Simulation summary

Crystal	Space group	Case	experimental value	Theory	Remark	Result
W2S3Se	P3m1	+0.5% biaxial strain in the (0001) plane	-	PBE	-	calculated minimum vertical band gap 1.390 eV
ZnGeN2	R3m	at 15 GPa	-	PBEsol	-	frequency of the lowest Γ-point optical mode (negative values denote imaginary frequencies) 109.9 cm-1
HfTaC2	P-4m2	-	-	PET-OMat-S (machine-learned potential)	-	elastic modulus C44 74.21 GPa; Poisson's ratio (Voigt–Reuss–Hill average) 0.354; longitudinal wave velocity of the polycrystalline aggregate 5.019 km s⁻¹; polycrystalline shear wave velocity 2.385 km s⁻¹; elastic Debye temperature θD 324.1 K
B1 AlN	-	-	AlN (F-43m): highest zone-centre phonon 646 cm⁻¹ (film, infrared spectroscopic ellipsometry)	PBEsol	without LO-TO splitting	ω_max(Γ) 466 cm-1
CdSnSe2	P4/mmm	-1.2% uniaxial deformation along [001]	-	r²SCAN	-	V/N 24.8 Å3/atom
Sr2TiNbO6	P4/mmm	-	-	PW91	doubtful: it includes the strain energy of another functional's geometry	formation energy per atom -3.12 eV atom⁻¹
L12 NiPt3	-	under biaxial strain of -0.5% in the (001) plane	-	PBE	-	magnetization M 0.00 μB per atom
NbHfSi2O8	P2	under uniaxial strain of -3.6% in the [100] direction, other dimensions fixed	-	PBEsol	-	calculated electronic band gap 0.00 eV
PbCuCoFe	F-43m	-	-	WC	doubtful	electronic DOS in a window of about ±0.2 eV centered on the Fermi energy 0.420 states/eV per atom; near-EF spin polarization -4.66 %
Zn2SeTe	P3m1	-	-	revPBE	-	directional harmonic mean hole mass ⟨1/mh*⟩⁻¹ 0.220 mₑ
Zr2SrBaO6	Pmm2	under uniaxial strain of +3% in the [001] direction, other dimensions fixed	-	PBEsol	doubtful	directional harmonic mean hole mass ⟨1/mh*⟩⁻¹ 2.333 mₑ
Nb2TaC3	C2/m	C2/m site ordering	-	PBE	-	formation energy per atom -0.63 eV atom⁻¹
ScCl3	R-3	biaxially strained by +4.5% in the (0001) plane, cell otherwise fixed	-	PBE+D3(BJ)	without LO-TO splitting	ω_max(Γ) 326 cm-1
Al3Ga2In2P7	I-4m2	-3% uniaxial deformation along [001]	-	PBEsol	-	V/N 21.4 Å3/atom
CoHgPb4	I422	-	-	PBE	-	electronic DOS in a window of about ±0.2 eV centered on the Fermi energy 0.891 states/eV per atom; near-EF spin polarization -51.17 %; largest atomic spin magnetic moment 1.426 μ_B
ScTaFe4	P-3m1	-	-	PBE	-	calculated gap between occupied and unoccupied bands at the sampled k-points (may overestimate the band gap, reported as 0 below 0.1 eV) 0.00 eV
Cu2In	P-3m1	-	-	vdW-DF-cx	-	electronic DOS in a window of about ±0.2 eV centered on the Fermi energy 0.299 states/eV per atom
Pb2SSe	P4/mmm	-	-	revPBE	-	V/N 29.7 Å3/atom
TiSiO4	F-43m	-	-	PW91	doubtful	directional harmonic mean hole mass ⟨1/mh*⟩⁻¹ 1.667 mₑ
RuTiPb2O6	P4/mmm	-	-	SevenNet-0 (machine-learned potential)	-	K0 169 GPa
Ni4Co2FeMn	Pmm2	under biaxial strain of +1.5% in the (001) plane	-	MACE-MPA-0 (machine-learned potential)	-	V/N 11.4 Å3/atom
ZrGe3O8	C222	+0.5% biaxial strain in the (001) plane	-	HSE06@PBE	-	calculated minimum vertical band gap 3.899 eV
LaSb5O12	R-3m	under biaxial strain of +0.5% in the (0001) plane	unstrained LaSb5O12 (R-3m): volume 13.96 Å³/atom (293 K, diffraction)	PBEsol	-	V/N 14.2 Å3/atom
BaCuTiO4	I4mm	at 8 GPa	-	PBEsol	doubtful	electronic DOS in a window of about ±0.2 eV centered on the Fermi energy 0.089 states/eV per atom
CuLaOSe	P4/nmm	-	-	PBEsol	-	frequency of the lowest Γ-point optical mode (negative values denote imaginary frequencies) 57.65 cm-1; average ε∞ 8.277; directionally averaged long-wavelength refractive index 2.877
Al2GaPAs2	Cm	-	-	PBEsol	-	calculated electronic band gap 1.30 eV
Al8P4Sb3As	R3m	under biaxial strain of -3% in the (0001) plane	-	PET-OMAD-S (machine-learned potential)	-	total energy per atom referenced to zero strain 18.79 meV per atom; average in-plane stress (tensile positive) -4.324 GPa
BeZn2Se3	Immm	-	-	LDA	-	formation energy per atom -0.34 eV atom⁻¹
Zn11Ni2Fe4La5	Cmmm	-	-	PBE	-	largest atomic spin magnetic moment 1.810 μ_B
FeCl2	R-3m	+1.5% biaxial strain in the (0001) plane, other dimensions held	unstrained FeCl2 (R-3m): saturation moment per atom 1.467 μB (single crystal, in a saturating field, 4.2 K, saturation magnetisation above the metamagnetic transition)	rev-vdW-DF2	-	magnetization M 1.33 μB per atom
WNb3HfC5	R3m	under biaxial strain of -0.5% in the (0001) plane	-	PBEsol	-	unit-cell parameter a 3.137 Å; lattice parameter c 38.65 Å; crystal density 10.60 g/cm³; mean nearest-neighbour (NN) spacing 2.209 Å; minimum first-shell coordination distance d_min of C 2.165 Å; longest C bond length in the first coordination shell 2.272 Å
InNaCl4	R-3m	external pressure of 3 GPa	-	HSE06@PBE	-	calculated electronic band gap 3.22 eV